First-principles data

Task: estimate the r2SCAN result for BiCd2VO6 (Cmc21).
Answer: density 6.87 g/cm3, energy relative to competing phases -5 meV atom⁻¹ and E_coh 4.42 eV per atom

Q: What does r2SCAN give for K3MnH5 (I4/mcm)?
A: The maximum on-site magnetic moment is 3.40 μ_B, the magnetisation μ0M is 0.00 T and the FM stabilisation energy against the most favourable competing order is -23 meV per magnetic atom.

Q: What does r2SCAN give for Hf2Ti3Al (P-6m2)?
A: The maximum on-site magnetic moment is 0.67 μ_B, the magnetisation μ0M is 0.08 T and the absolute spin polarisation at the Fermi level is 19 %.

Q: What does r2SCAN give for TiZnSn (P63/mmc) (no spin)?
A: The ΔHf is -0.1 eV per atom.

Q: What does r2SCAN+rVV10 give for RbCu3O4 (Cmmm)?
A: The calculated VBM–CBM gap is 0.0 eV.

Q: What does r2SCAN give for TlMnTe2 (R-3m)?
A: The net magnetization is 1.0 μB/atom.

Q: What does r2SCAN give for GeVO4 (I4_1md)?
A: The ΔHf is -2.2 eV per atom.

Task: estimate the constrained RPA (on r2SCAN's bands without spin) result for vanadyl molybdate (VMoO5) (P4/n) (bands: r2scan).
Answer: cRPA Hubbard U for the frontier d bands 2.4 eV, cRPA U/W ratio of the frontier d bands 1.95 and energy cost of moving an electron between two ions divided by the hopping broadening of its orbitals 2.03

Q: What does r2SCAN+rVV10 give for ScCr2N3 (P-3m1)?
A: The ΔHf is -1.4 eV per atom.

Q: What does r2SCAN give for GdPdCu4 (F-43m)?
A: The maximum on-site magnetic moment is 7.11 μ_B, the magnetisation μ0M is 1.01 T, the absolute spin polarisation at the Fermi level is 28 % and the FM stabilisation energy against the most favourable competing order is 22 meV per magnetic atom.

Q: What does r2SCAN+U give for CsFeTiO4 (I-4)?
A: The ΔHf is -2.4 eV per atom.

Q: What does r2SCAN give for GdAuBi (F-43m)?
A: The density is 11.18 g/cm3, the energy relative to competing phases is 127 meV atom⁻¹, the E_coh is 3.94 eV per atom and the electronic density of states at the Fermi level N(EF) is 0.65 per eV per atom.

Q: What does r2SCAN+U+rVV10 give for FeZrCl6 (P-31c) (remark: the magnetic order is undecided)?
A: The net magnetization is 0.0 μB/atom.

Task: estimate the r2SCAN+U result for Sr2Co2O5 (Cmmm).
Answer: net magnetization 0.0 μB/atom

Task: estimate the HSEsol result for strontium bromide iodide (SrIBr) (P4/nmm).
Answer: calculated VBM–CBM gap 4.7 eV
In the lab, SrIBr (Pnma) shows an optical gap of 5.7 eV (78 K).

Q: What does LDA give for Gd2Mg3Tl3 (Fmmm)?
A: The maximum on-site magnetic moment is 7.07 μ_B, the magnetisation μ0M is 0.00 T, the absolute spin polarisation at the Fermi level is 0.0 % and the FM stabilisation energy against the most favourable competing order is -7 meV per magnetic atom.

Task: estimate the r2SCAN+rVV10 result for AuBr3 (P21/c).
Answer: volume 30 Å3/atom

Q: What does PBE give for lanthanum borate (LaBO3) (P2_12_12_1)?
A: The net magnetization is 0.0 μB/atom.

Task: estimate the r2SCAN+U result for CuMn2F6 (P21/c).
Answer: ΔHf -2.6 eV per atom

Task: estimate the HSE06 result for fluorite-type manganese(II) fluoride.
Answer: band gap narrowing due to parallel spin alignment (HSE06) 0.69 eV and HSE06 band gap in the ferromagnetic state 4.61 eV

Q: What does PBEsol+DMFT at 600 K, paramagnetic give for LaFeBr (P-3m1) (double counting: following, kelvin: 600)?
A: The paramagnetic DMFT band gap is 0.0 eV, the effective mass enhancement from dynamical mean-field theory is 2.3, the DMFT electronic specific heat coefficient per formula unit is 19.1 mJ/(mol K²), the maximum single-axis long-lived local moment of the paramagnetic phase from DMFT is 1.0 μ_B and the highest DMFT-calculated instantaneous local moment along the quantization axis is 2.10 μ_B.

Q: What does r2SCAN give for Rh2BeAl (P4/mmm)?
A: The volume is 12 Å3/atom.

Q: What does PBE give for Ta3IrB4 (Pmmm)?
A: The ΔHf is -0.7 eV per atom.

Task: estimate the HSE06 result for Cd2(OH)4·3H2O (C2).
Answer: calculated VBM–CBM gap 4.3 eV

Q: What does r2SCAN+rVV10 give for Cs2La2CoS5 (Cmcm)?
A: The net magnetization is 0.0 μB/atom.

Q: What does r2SCAN give for Cr2MoAsO8 (Immm)?
A: The ΔHf is -2.0 eV per atom.

Q: What does r2SCAN give for CaAuIn (Pnma)?
A: The calculated VBM–CBM gap is 0.0 eV.

Task: estimate the r2SCAN+D4 result for Ge3Te2Se (P31m).
Answer: volume 30 Å3/atom

Q: What does HSE06 give for MnPd3O4 (Cmmm)?
A: The net magnetization is 0.0 μB/atom.

Q: What does r2SCAN give for MnCoAs (Pnma)?
A: The density is 7.87 g/cm3, the energy relative to competing phases is 37 meV atom⁻¹, the E_coh is 3.90 eV per atom and the electronic density of states at the Fermi level N(EF) is 0.26 per eV per atom.

Q: What does r2SCAN+rVV10 give for Zn4MnO2N3 (P1) (remark: the magnetic order is undecided)?
A: The net magnetization is 0.2 μB/atom.

Task: estimate the r2SCAN result for ilmenite-type lithium tantalate.
Answer: volume 11 Å3/atom
In the lab, LiTaO3 (R3c) shows a volume of 10.57 Å³/atom (293 K, diffraction).